Computed values

When Ru2GeAl (P4/mmm, No. 123) is calculated with DFT-PBEsol (remark: without LO-TO splitting), the highest optical phonon frequency at Γ is 341 cm-1.
When Sc2MoAl3 (R-3m) is calculated with PET-OMat-S (machine-learned potential) (remark: without LO-TO splitting), the highest optical phonon frequency at Γ is 436 cm-1.
We ran hybrid DFT (HSE06) on antiferrodistortive SrTiO3 (+3.6% shear strain between [110] and [001]) (remark: without LO-TO splitting) and found that its highest optical phonon frequency at Γ is 852 cm-1. In experiments on unstrained SrTiO3 (cubic perovskite, Pm-3m), the highest zone-centre phonon is 544 cm⁻¹ (single crystal, 300 K, infrared ellipsometry).
We ran DFT-PBEsol on Mn3Co4Zn (R-3m, No. 166) (remark: without LO-TO splitting) and found that its highest optical phonon frequency at Γ is 283 cm-1.
We ran hybrid DFT (HSE06) on CdGaAsTe (R3m, No. 160) (remark: without LO-TO splitting) and found that its highest optical phonon frequency at Γ is 225 cm-1.
We ran rVV10 on LiCuHfBr6 (R3) (remark: without LO-TO splitting) and found that its highest optical phonon frequency at Γ is 240 cm-1.
We ran DFT (r2SCAN) on NbW2 (C2/m, No. 12) (remark: without LO-TO splitting) and found that its highest optical phonon frequency at Γ is 264 cm-1.
We ran hybrid DFT (HSE06) on FrAlTe2 (P63/mmc, No. 194) (remark: without LO-TO splitting) and found that its highest optical phonon frequency at Γ is 305 cm-1.